First-principles data

Pb$_2$SnGeCl$_8$ (#6)
functional: PBEsol
remark: doubtful: it includes the strain energy of another functional's geometry
formation energy: -1.04 eV per atom

C15b ZrNi$_5$, $\mathrm{Hf_{Zr}}$, 1 in 4
functional: PBE
largest spin moment on one atom: 0.260 μB

Sn (I41/amd)
functional: rVV10
volume: 37.3 Å³ per atom
observed: Sn (I4/mmm): volume 29.51 Å³/atom (diffraction)

PdSe (P63/mmc), (11-20) surface, 5.7 Å film
functional: PBEsol
work function: 4.95 eV

CoPtSi$_2$ (#26), (010) surface plane, 5.9 Å film
functional: PBEsol
work function: 4.81 eV

Zr6CN5 (C2/m)
functional: r²SCAN
density: 7.113 g/cm³
mean distance to the nearest neighbour: 2.284 Å
lattice constant a: 14.20 Å
lattice constant b: 3.262 Å
lattice constant c: 6.517 Å
β of the conventional cell: 103.3 °

PtSSe (#164)
functional: PBE+D3(BJ)
volume: 18.5 Å³ per atom

hcp Ru, (11-20) surface plane, 8.2 Å film
functional: PBEsol
density of states within about 0.2 eV of the Fermi level: 1.482 states/eV per atom